Calculated properties

Crystal, Space group, System, measured, Method, Remark, Result
PdSe2, Pa-3, -, -, AM05, doubtful: it includes the strain energy of another functional's geometry, enthalpy of formation -0.3 eV/atom
BaSrFeTaO6, No. 216, -, -, CHGNet 0.3.0 (machine-learned potential), not the ground state, bulk modulus K 138 GPa
ScNb2B6, P6/mmm, -, -, DFT (r2SCAN), -, intrinsic resistivity at 300 K 8 micro-ohm cm
In4GaAs2Sb3, No. 160, -, -, hybrid DFT (HSE06), -, calculated band gap 0.0 eV
Na2Mg2AsSb, No. 99, -, -, hybrid DFT (HSE06), -, calculated direct band gap 1.391 eV
Pt2Al, No. 36, -, -, MACE-MPA-0 (machine-learned potential), without LO-TO splitting, maximum zone-center phonon frequency (no LO-TO splitting) 333 cm⁻¹
Y4AgZn, No. 123, -, -, r²SCAN+D3(BJ)+SOC, -, mean atomic volume 26 Å3/atom
AgCu2AsS4, No. 31, -, -, hybrid DFT (HSE06), -, calculated direct band gap 1.158 eV
Bi2PbSnO6, No. 148, -, -, DFT-PBEsol, -, calculated band gap 1.6 eV
ZnAlNO, No. 26, -, -, B3PW91, -, calculated direct band gap 4.188 eV
HfVW, No. 156, lattice fixed to that of TiVW, -, DFT-PBEsol, -, phonon-limited in-plane resistivity ρ_ab at 300 K 24.91 micro-ohm cm; phonon contribution to the c-axis resistivity at 300 K 19.04 micro-ohm cm; e-ph coupling constant 0.759; electronic mean free path at T = 300 K 3.526 nm
SnGeN2, No. 122, -, -, PET-MAD-S 1.6 (machine-learned potential), without LO-TO splitting, maximum zone-center phonon frequency (no LO-TO splitting) 806 cm⁻¹
Al2PAs, No. 26, -, -, GLLB-SC, -, calculated direct band gap 3.001 eV
Mg2Sn4BiAs3, No. 8, -, -, DFT-PBEsol, -, enthalpy of formation -0.1 eV/atom
Al3P2Sb, No. 119, "[001] axis strained by +2%, remaining dimensions unchanged", -, hybrid DFT (HSE06), -, calculated band gap 1.5 eV
LaAgIn2, R3m, -, -, MS0, -, mean atomic volume 25 Å3/atom
LuCoPO, No. 129, +1.5% biaxial (001) strain at constant perpendicular cell length, -, DFT (r2SCAN), without LO-TO splitting, maximum zone-center phonon frequency (no LO-TO splitting) 550 cm⁻¹
Cd2ZnSeTe2, No. 119, sheared by +3.6% between the [001] and [100] axes, -, r²SCAN+D3(BJ)-ATM, -, energy difference ΔE with respect to the unstrained lattice 2.942 meV/atom; shear stress component 0.862 GPa
beta-beryllium oxide, -, +4.5% [100] uniaxial strain, -, DFT (r2SCAN), -, energy difference ΔE with respect to the unstrained lattice 12.77 meV/atom; axial stress under uniaxial loading (tensile positive) 12.96 GPa
AgCuSc2Se4, I-42m, -, -, r²SCAN+D3(BJ)-ATM, -, enthalpy of formation -1.1 eV/atom
tetragonal LaVO4, I41/amd, -, "LaVO4 (P21/c): volume 13.90 Å³/atom (293 K, diffraction)", PET-OMAD-S (machine-learned potential), -, mean atomic volume 15 Å3/atom
Na2CdSTe, No. 8, -, -, DFT (LDA), -, calculated band gap 1.2 eV
CsNaCl2, No. 129, -, -, optPBE-vdW, -, softest optical mode frequency at q = 0 (negative if unstable) 28.01 cm⁻¹
CaAuAg, No. 44, -, -, hybrid DFT (HSE06), -, enthalpy of formation -0.5 eV/atom
TiZnIr2, No. 123, -, -, PET-OMAD-S (machine-learned potential), doubtful: the cell and its end members may not have kept one structure, "E_mix (ref. TiIr3 and TiZn3, both Pm-3m) -68.56 meV/atom"
Al2PSb, No. 26, -0.5% (001) biaxial strain, -, PET-OMat-S+D3(BJ) (machine-learned potential), -, average lattice thermal conductivity at 300 K 23.88 W m⁻¹ K⁻¹; lattice thermal conductivity (κ_xx + κ_yy + κ_zz)/3 at 300 K with one isotope per element 24.20 W m⁻¹ K⁻¹
MgYAuCu, No. 216, -, -, DFT (r2SCAN), -, electronic mean free path at T = 300 K 4.186 nm
ZnPSe2S, No. 2, -, -, MACE-MPA-0+D3(BJ) (machine-learned potential), -, mean atomic volume 22 Å3/atom
β-tin, No. 141, +2% (110) biaxial strain, -, GFN1-xTB (tight binding), -, energy difference ΔE with respect to the unstrained lattice 10.71 meV/atom; average in-plane stress (tensile positive) 3.651 GPa
Mg2ZnI6, C2/m, -, -, rVV10, -, mean atomic volume 34 Å3/atom
L12 TiIr3, Pm-3m, "+2% biaxial strain in the (111) plane, other dimensions held", -, hybrid DFT (HSE06), without LO-TO splitting, maximum zone-center phonon frequency (no LO-TO splitting) 192 cm⁻¹
Ba2CdO3, Immm, -, -, MACE-MPA-0 (machine-learned potential), -, enthalpy of formation -2.1 eV/atom